Computed values

formula & space group & case & expt. & functional & remark & highest zone-center phonon frequency [cm⁻¹] \\
\hline
hexagonal TaB$_2$ & - & - & - & PET-OMAD-S (machine-learned potential) & without LO-TO splitting & 777 \\
3R-LaCuO$_2$ & - & at p = 8 GPa & LaCuO2 (3-layer polytype, R-3m) at ambient pressure: highest zone-centre phonon = 652 cm⁻¹ (powder, Raman) & DFT-PBEsol & without LO-TO splitting & 696 \\
ZrSiS & P4/nmm & - & highest zone-centre phonon = 347 cm⁻¹ (tetragonal PbFCl-type, single crystal, 300 K, Raman spectroscopy) & DFT-PBEsol & without LO-TO splitting & 363 \\
Be & P63/mmc & - & - & DFT-PBEsol & without LO-TO splitting & 697 \\
chalcopyrite AgGaSe2 & I-42d & - & highest zone-centre phonon = 254.8 cm⁻¹ (Raman scattering) & PET-OMAD-S (machine-learned potential) & without LO-TO splitting & 234 \\
aluminum indium selenide (AlInSe$_2$) & I4/mcm, No. 140 & - & - & DFT-PBEsol & without LO-TO splitting & 232 \\
zinc selenide (ZnSe) & - & at p = 3 GPa & ZnSe (zincblende, F-43m) at ambient pressure: highest zone-centre phonon = 207 cm⁻¹ (Raman scattering) & DFT-PBE & without LO-TO splitting & 212 \\
beryllium molybdenum oxide (BeMoO$_4$) & F$\bar{4}$3m, No. 216 & - & - & PET-OMat-S (machine-learned potential) & without LO-TO splitting & 987 \\
rock-salt ZrC & - & at p = 4 GPa & ZrC (Fm-3m) at ambient pressure: zone-centre TO phonon = 13 THz (zone-centre optical mode, TO and LO not distinguished) & DFT-PBE & without LO-TO splitting & 433 \\
Ti$_3$W$_3$Al$_2$ intermetallic & R32, No. 155 & - & - & DFT-PBEsol & without LO-TO splitting & 338 \\
rock-salt ZnO & - & - & ZnO (P63mc): highest zone-centre phonon = 551.7 cm⁻¹ (single crystal, 10 K, inelastic neutron scattering) & DFT-PBEsol & without LO-TO splitting & 236 \\
NaIn$_2$ intermetallic & P6$_3$/mmc, No. 194 & - & - & DFT (LDA) & without LO-TO splitting & 168 \\
LiAu$_3$ intermetallic & Pm$\bar{3}$m, No. 221 & - & - & PET-OMAD-S (machine-learned potential) & without LO-TO splitting & 288 \\
AuCuAl & F-43m & - & - & DFT (LDA) & without LO-TO splitting & 253 \\
lutetium bromide (LuBr$_2$) & Fm$\bar{3}$m, No. 225 & - & - & PET-OMat-S (machine-learned potential) & without LO-TO splitting & 137 \\
potassium bismuth sulfide (KBiS$_2$) & R$\bar{3}$m, No. 166 & - & - & DFT-PBEsol & without LO-TO splitting & 251 \\
A15 Mo$_3$Ga & Pm$\bar{3}$n, No. 223 & - & - & PET-OMAD-S (machine-learned potential) & without LO-TO splitting & 266 \\
antifluorite Li2S & Fm-3m & - & highest zone-centre phonon = 373 cm⁻¹ (powder, Raman spectroscopy) & SCAN & without LO-TO splitting & 394 \\
tungsten molybdenum nitride (WMo$_3$N$_4$) & P$\bar{6}$m2, No. 187 & - & - & DFT-PBEsol & without LO-TO splitting & 630 \\
magnesium cadmium sulfide (MgCdS$_2$) & P3m1, No. 156 & - & - & DFT-PBEsol & without LO-TO splitting & 328 \\
Föppl-structure LiO & - & (11$\bar{2}$0) in-plane biaxial strain of -1.5% & unstrained LiO (P63/mmc): highest zone-centre phonon = 788 cm⁻¹ (powder, Raman) & DFT-PBEsol & without LO-TO splitting & 838 \\
zinc-blende BP & F$\bar{4}$3m, No. 216 & at p = 6 GPa & BP (zinc blende, F-43m) at ambient pressure: highest zone-centre phonon = 794 cm⁻¹ (300 K, Raman scattering) & DFT-PBEsol & without LO-TO splitting & 837 \\
α-Sn & - & - & Sn (diamond cubic (alpha-Sn), Fd-3m): highest zone-centre phonon = 198 cm⁻¹ (film, 300 K, Raman spectroscopy) & DFT-PBE & without LO-TO splitting & 174 \\
GeC & R$\bar{3}$m, No. 166 & uniaxial strain ε = +2% along [1$\bar{1}$00] & - & DFT-PBEsol & without LO-TO splitting & 952 \\
potassium indium selenide (KInSe$_2$) & I4/mcm, No. 140 & - & - & PET-OMAD-S (machine-learned potential) & without LO-TO splitting & 228 \\
AlB2-type ScB$_2$ & - & +1.6% biaxial strain in (10$\bar{1}$0), no Poisson relaxation & - & CHGNet 0.3.0 (machine-learned potential) & without LO-TO splitting & 658 \\
Mg$_2$PI & R$\bar{3}$m, No. 166 & - & - & PET-OMat-S+D3(BJ) (machine-learned potential) & without LO-TO splitting & 312 \\
cubic SrCl$_2$ & - & - & - & DFT-PBEsol & without LO-TO splitting & 181 \\
perovskite KVF3 & Pm-3m & - & - & MACE-MPA-0+D3(BJ) (machine-learned potential) & not the ground state; without LO-TO splitting & 482 \\
titanium molybdenum carbide (TiMoC) & P3m1, No. 156 & - & - & PET-OMat-S (machine-learned potential) & without LO-TO splitting & 683 \\
SnZnSe2 & P-4m2 & - & - & DFT (LDA) & without LO-TO splitting & 193 \\
Si & - & - & highest zone-centre phonon = 520 cm⁻¹ (diamond cubic, single crystal, micro-Raman) & DFT-PBEsol & without LO-TO splitting & 508 \\